We ran SevenNet-l3i5 (machine-learned potential) on 2H-germanium and found that its mean atomic volume is 23.9 Å^3/atom. Experiment gives Ge (Fd-3m) a volume of 22.64 Å³/atom (298 K, diffraction).

We ran PET-OMAD-S (machine-learned potential) on hafnium silicate (space group P-3m1, no. 164) and found that its mean atomic volume is 22.3 Å^3/atom. As measured, HfSiO4 (I41/amd) has a volume of 10.73 Å³/atom (diffraction).

When AlZr3C2 MAX phase (space group P63/mmc, no. 194) is calculated with revPBE, the mean atomic volume is 16.2 Å^3/atom.

When Li2GeTeO6 (space group R3, no. 146) (-0.5% biaxial strain parallel to (11-20)) is calculated with GGA-PBE, the mean atomic volume is 9.7 Å^3/atom.